compound & space group & system & method & remark & result & observed \\
\hline
ordered Na0.5Li0.5AuPbTe2 & P2, #3 & - & LDA (VWN) & - & calculated band gap 0.70 eV & - \\
ordered SnS0.5Se0.25Te0.25 & Cm, #8 & - & MS0 & doubtful: it includes the strain energy of another functional's geometry & E_f -0.28 eV atom⁻¹ & - \\
BaPt2Sn2 & I4/mmm, #139 & - & PBEsol & - & cell volume per atom 24.6 A^3/atom & - \\
ordered Ta0.5Nb0.5Ni2Al3 & I4/mmm, #139 & - & PET-OMat-S (machine-learned potential) & - & incompressibility 157 GPa & - \\
LuCoH6 & R-3m, #166 & +2.25% biaxial strain in the (0001) plane & DD-RSH-CAM & - & calculated minimum vertical band gap 3.709 eV & - \\
Rb2MgZnSTe2 & Cm, #8 & - & r2SCAN & - & Rb-site bond length averaged over the 2 nearest neighbours 3.286 Å & - \\
Au2CdSiSe2Te2 & C2, #5 & - & B3LYP & - & calculated band gap 1.65 eV & - \\
CoGaGe & F-43m, #216 & - & r2SCAN & - & E_f -0.09 eV atom⁻¹ & - \\
Rb2NbSeBr4Cl & I4mm & - & r2SCAN+D3(BJ)-ATM & doubtful & hole conductivity effective mass (directional harmonic mean) 1.251 m0 & - \\
CSi4 & I-4m2 & - & PET-OMat-S (machine-learned potential) & without LO-TO splitting & highest Γ-point phonon frequency 635 cm-1 & - \\
AuInPd & R-3m, #166 & - & MACE-MPA-0 (machine-learned potential) & - & cell volume per atom 19.9 A^3/atom & - \\
CdSn4O5 & I-4m2, #119 & on the lattice of CdZn4O5 & MACE-MPA-0 (machine-learned potential) & - & softest optical mode frequency at q = 0 (negative if unstable) -191.3 cm-1 & - \\
VMoSi2C4 & P3m1 & at 4 GPa & r2SCAN+SOC & - & cell volume per atom 11.1 A^3/atom & - \\
Mg3HfPd4 & P4/mmm, #123 & - & r2SCAN & - & a-axis lattice constant 3.203 Å; lattice parameter c 12.90 Å; density ρ 8.498 g/cm³; avg. NN distance rNN 2.767 Å & - \\
Ba2Br5 & Ibam, #72 & - & optPBE-vdW & - & electronic density of states near the Fermi level (within about 0.4 eV) 0.235 states/eV per atom & - \\
orthorhombic AgCNS & Pnnm & - & r2SCAN & - & a-axis lattice constant 6.944 Å; unit-cell edge length b 11.26 Å; lattice parameter c 4.143 Å; density ρ 3.403 g/cm³; avg. NN distance rNN 1.543 Å; shortest center-to-vertex distance in the Ag coordination polyhedron 2.186 Å & a = 7.043, b = 11.219, c = 4.083 Å (diffraction, on the paper's own axes); AgCNS (C2/c): density = 3.746 g/cm³ \\